Simulation summary

Within HSE12s, PdNb2S4Se2 (C2/m) is found to have a computed E_g of 0.0 eV.

Within MS-B86bl, Os3As2 (P-3m1) is found to have a near-Fermi-level density of states (DOS, window half-width ≈ 0.2 eV) of 0.698 states/eV per atom.

FeSc3O (Pm-3m) was studied in BEEF-vdW, where its cell volume per atom equals 17 A^3/atom.

Within BLYP, CaNiCu4 (P-6m2) is found to have a formation energy from the elements of -0.2 eV atom⁻¹.

BiZn3Ca3P2H3 (R3) was studied in WC, where its electron effective mass m* equals 0.44 m_0.

In3MgO (Pm-3m) (constrained to the MgY3O lattice) was studied in PBEsol, where its average nearest-neighbor distance equals 2.587 Å and its average nearest-neighbor distance at the 2-coordinate In site equals 2.389 Å.

In5AsSb4 (Cm) was studied in r2SCAN (remark: without LO-TO splitting), where its highest-frequency Γ mode without LO–TO splitting equals 204 1/cm.

Within B1WC, Li2PdO3 (C2/m) is found to have a computed minimum direct band gap of 3.169 eV. Experimentally, it has a band gap of 2.29 eV (UV-vis diffuse reflectance).

Within PBEsol, BaMg2AgZn (I4mm) is found to have a bulk modulus B of 38 GPa.

CdMg3O4 (P-6m2) was studied in HSE06, where its computed E_g equals 3.2 eV.

C15 V2Ta (uniaxial [110] strain of -2%) was studied in HSE06, where its computed E_g equals 0.0 eV. Experiment gives unstrained V2Ta (C-15, Fd-3m) a band gap of 0 eV (a metal, no gap).

Within HSE06, PbCoRuO6 (P312) (under 6 GPa pressure) (remark: doubtful) is found to have a computed E_g of 1.2 eV.

ScGa5InSb7 (R3m) was studied in PBEsol (remark: without LO-TO splitting), where its highest-frequency Γ mode without LO–TO splitting equals 247 1/cm.

Pd3PtSi8 (Pm-3m) was studied in HSE06, where its near-Fermi-level density of states (DOS, window half-width ≈ 0.4 eV) equals 0.246 states/eV per atom.

Within GW (G0W0@HSE06), CdZnSe2 (Cm) (under 1 GPa pressure) is found to have a computed E_g of 2.3 eV. When CdZnSe2 (alloy, F-43m) at ambient pressure is measured, the band gap is 2.1 eV (experimental value quoted from Adachi's 2009 compilation).

MgHg6S2Se5 (R3m) was studied in PBEsol (remark: without LO-TO splitting), where its highest-frequency Γ mode without LO–TO splitting equals 289 1/cm.